Computed values

cubic perovskite CsCaCl3 (space group Pm-3m)
functional: r2SCAN+rVV10
calculated smallest direct band-gap energy E$_{g}$,dir: 6.32 eV

post-perovskite CaIrO$_{3}$
functional: vdW-DF-cx
remark: in its own antiferromagnetic order
net magnetic moment μ: 0.00 μ_B/atom
expt.: saturation moment per atom = 0.008 μB (polycrystal, 5 K, SQUID magnetometry)

NaCl-type YS
functional: SCAN
B$_{0}$: 101 GPa
expt.: bulk modulus = 93 GPa (powder, high-pressure energy-dispersive XRD)

AuBe5-type ZrNi5 (space group F-43m)
functional: r²SCAN
mean atomic volume: 12.2 Å³ per atom

zincblende CuCl
functional: LAK
mean atomic volume: 20.5 Å³ per atom
expt.: volume = 19.90 Å³/atom (diffraction)

CaGeO$_{3}$ perovskite (space group Pnma, #62)
functional: GGA-PBEsol
G$_{iso}$: 107 GPa
effective isotropic Young modulus Y: 269 GPa
orientation-averaged Poisson's ratio: 0.257
second-order elastic constant C$_{11}$: 311 GPa
second-order elastic constant C$_{12}$: 116 GPa
second-order elastic constant C$_{13}$: 112 GPa
expt.: shear modulus = 109.5 GPa (ultrasonic interferometry with synchrotron X-rays)

matlockite-type BaClF (space group P4/nmm)
functional: BEEF-vdW
G$_{iso}$: 17.6 GPa
effective isotropic Young modulus Y: 45.4 GPa
orientation-averaged Poisson's ratio: 0.293
second-order elastic constant C$_{11}$: 62.9 GPa
second-order elastic constant C$_{12}$: 19.2 GPa
second-order elastic constant C$_{13}$: 27.9 GPa
expt.: C11 = 71.9 GPa (sound velocities), C12 = 28.2 GPa (sound velocities), C13 = 31.9 GPa (sound velocities)

ReCl$_{3}$ (space group R$\bar{3}$m, #166)
functional: BEEF-vdW
formation enthalpy: -0.77 eV/atom
expt.: formation enthalpy = -263.6 kJ/mol (hexagonal, 298 K)

GdPdBi (space group F-43m)
functional: AM05
B$_{0}$: 84 GPa

GaAs
functional: r2SCAN+rVV10
formation enthalpy: -0.44 eV/atom
expt.: formation enthalpy = -17 kcal/mol (298 K)

rocksalt LiH, geometry optimized with r2SCAN
functional: mBJ
calculated bandgap energy: 5.07 eV

spinel ZnMn$_{2}$O$_{4}$
functional: r2SCAN+rVV10
remark: the highest polar mode's
TO phonon wavenumber at the Brillouin zone centre: 619 cm^-1